DFT results

Task: estimate the PBEsol result for cubic TiH2 (+1.2% uniaxial strain along [111]).
Answer: theoretical band gap 0.0 eV
As measured, unstrained TiH2 (Fm-3m) has a band gap of 0 eV (metallic, no gap).

Q: What does HSE06@PBE give for trigonal Ga3InSe2S2 (P3m1) (+1.2% biaxial strain in the (10-10) plane)?
A: The theoretical band gap is 1.5 eV.

Task: estimate the WC result for orthorhombic AlGa2Sb3 (Imm2) (+2.4% biaxial strain in the (001) plane).
Answer: theoretical band gap 0.0 eV

Q: What does r2SCAN give for LiInAsCl (P-6m2) (on the lattice of LiInPCl)?
A: The theoretical band gap is 0.0 eV.

Q: What does HSE06 give for a sheet of BiTeI?
A: The theoretical band gap is 2.1 eV.

Task: estimate the HSE06 result for tetragonal SnSiGe2 (P-4m2).
Answer: theoretical band gap 0.4 eV

Q: What does HSE06 give for trigonal AlGa3As3Sb (P3m1)?
A: The theoretical band gap is 0.4 eV.

Q: What does vdW-DF-cx give for IrWO5 (Amm2)?
A: The theoretical band gap is 0.0 eV.

Q: What does PBE+D3(BJ) give for orthorhombic GeSi2O6 (C222) (+1.5% biaxial strain in the (001) plane)?
A: The theoretical band gap is 4.4 eV.

Task: estimate the r2SCAN result for trigonal ZrRbCsF6 (P-3m1) (P-3m1 order with 100% unlike pairs).
Answer: theoretical band gap 7.9 eV

Q: What does HSE06@PBE give for Ga2AlN3 (R3) (+2.4% biaxial strain in the (0001) plane, other dimensions held)?
A: The theoretical band gap is 3.3 eV.
As measured, Ga2AlN3 (alloy, P63mc) has a band gap of 4.09 eV (film, photoluminescence peak).

Q: What does WC give for monoclinic ZrHfO4 (P2_1/c) (+3% biaxial strain in the (001) plane)?
A: The theoretical band gap is 3.4 eV.

Q: What does r2SCAN give for hexagonal Pd6GeSi2 (P-6) (+2% uniaxial strain along [0001])?
A: The theoretical band gap is 0.0 eV.

Task: estimate the HSE06@PBE result for trigonal Zn4S3Se (P3m1).
Answer: theoretical band gap 2.5 eV

Q: What does r2SCAN give for stannite SnZnCu2Se4 (+0.5% biaxial strain in the (100) plane)?
A: The theoretical band gap is 0.0 eV.
In the lab, unstrained SnZnCu2Se4 (I-4) shows a band gap of 1.04 eV.

Task: estimate the r2SCAN result for rhombohedral VTi4CN4 (R3m) (-0.5% uniaxial strain along [0001]).
Answer: theoretical band gap 0.0 eV

Q: What does PW91 give for trigonal CdMgSTe (P3m1) (+3% biaxial strain in the (0001) plane)?
A: The theoretical band gap is 0.6 eV.

Q: What does mBJ give for cubic ZrPbO3?
A: The theoretical band gap is 3.5 eV.

Q: What does rSCAN give for tetragonal Ge3Sn (P-4m2) (+2% biaxial strain in the (100) plane)?
A: The theoretical band gap is 0.0 eV.

Task: estimate the HSE06@PBE result for Zn2HfSnO6 (R3) (-1% biaxial strain in the (0001) plane).
Answer: theoretical band gap 4.6 eV

Q: What does HSE06@PBE give for monoclinic Al4PAsSb2 (Cm)?
A: The theoretical band gap is 1.5 eV.

Task: estimate the HSE06@PBE result for rhombohedral AlInO3 (R32) (-1.2% biaxial strain in the (10-10) plane).
Answer: theoretical band gap 4.0 eV

Q: What does GW (G0W0 from PBE) give for rhombohedral MoSTe (R3m)?
A: The theoretical band gap is 0.6 eV.

Q: What does PBE+D4 give for wurtzite CdSe?
A: The theoretical band gap is 0.6 eV.
Experimentally, it has a band gap of 1.7 eV (bulk).

Task: estimate the HSE06 result for hexagonal Ni2SbBr (P-6m2) (at 10 GPa).
Answer: theoretical band gap 0.0 eV

Q: What does r2SCAN give for FeB-type HfSi (Pnma) (+4.5% shear strain between [001] and [010])?
A: The theoretical band gap is 0.0 eV.

Task: estimate the r2SCAN result for cubic perovskite MgCsF3 (+3% uniaxial strain along [111], other dimensions held).
Answer: theoretical band gap 7.8 eV

Q: What does HSE06@PBE give for tetragonal NbTaNa2O6 (P4/mmm) (-4.5% uniaxial strain along [100])?
A: The theoretical band gap is 3.6 eV.

Q: What does GFN1-xTB (tight binding) give for cubic Si7Ge (P-43m)?
A: The theoretical band gap is 0.2 eV.

Q: What does rev-vdW-DF2 give for monoclinic Ge3Cl8 (P2_1/c)?
A: The theoretical band gap is 1.5 eV.

Task: estimate the PBE0@PBE result for orthorhombic Sn2AsF (Pmn2_1).
Answer: theoretical band gap 1.2 eV

Task: estimate the PBE result for monoclinic VTi3HfN5 (Cm) (+2% biaxial strain in the (100) plane, other dimensions held).
Answer: theoretical band gap 0.0 eV